Simulation summary

Formula	Space group	System	Method	Remark	Result	measured
ZrGaH3	Cmcm	-	DFT-PBEsol	doubtful: the cell's symmetry or starting geometry may have kept it from a lower structure	density of states within about 0.2 eV of the Fermi energy 0.227 states/eV per atom	-
YLuTa2O8	P2	-	DFT-PBE	-	ΔH_f -3.29 eV per atom	-
Zr2MoWO10	Cm	nitrogen substituting for oxygen (N(O)) (site 7 of 8), N doping level: 10%	DFT-PBEsol	-	total spin moment per cell 1 Bohr magnetons; largest local magnetic moment (spin contribution) 0.404 Bohr magnetons	-
rutile-type IrO2	-	neutral native oxygen interstitial (O(i)), 24-atom host supercell, Ir-rich regime	r2SCAN+rVV10	doubtful: it includes the strain energy of another functional's geometry	energy of formation 4.59 eV	-
fcc Sr	-	substitutional barium (Ba(Sr)), 1 of 27 replaced	DFT (LDA)	doubtful: it includes the strain energy of another functional's geometry	energy of substitution 0.01 eV	-
O3-NaCoO2	-	chlorine substituting for oxygen (Cl(O)), Cl doping level: 25%	DFT-PBE	doubtful: the run may have ended in a false, metastable or unconverged electronic or spin state	lattice constant a 3.164 Å; cell length c 17.24 Å; average distance from the impurity site to the 3 nearest atoms 2.572 Å; relative change in mean atomic volume 28.33 %	-
InGaS3	Cc	-	DFT-r2SCAN	-	lattice constant a 11.71 Å; cell length b 6.748 Å; cell length c 7.267 Å; crystallographic density D_x 3.797 g/cm^3; mean nearest-neighbor separation 2.289 Å; interaxial angle β in the conventional cell 121.2 degrees	-
HfSiO4	F-43m	(110)-oriented surface, film thickness 8.7 Å	DFT-PBE	-	EA 5.20 eV	-
GeSi3O8	P-4	antimony substituting for silicon (Sb(Si)) (site 2 of 2), 1 of 6 replaced	DFT-r2SCAN	-	total spin moment per cell 1 Bohr magnetons; largest local magnetic moment (spin contribution) 0.220 Bohr magnetons	-
antiperovskite Ca3SnO	-	-	PBEsol+D3	-	V/N 21.4 Å³/atom	volume 22.59 Å³/atom (diffraction)
MoN	P63/mmc	Bi substituting for Mo (site 1 of 2), 1 in 16	PET-OMat-S (machine-learned potential)	-	energy of substitution 6.38 eV	-
Au2S	Pn-3m	phosphorus substituting for sulfur (P(S)), 1 of 8 replaced	DFT (LDA)	doubtful: it includes the strain energy of another functional's geometry	energy of substitution 1.53 eV	-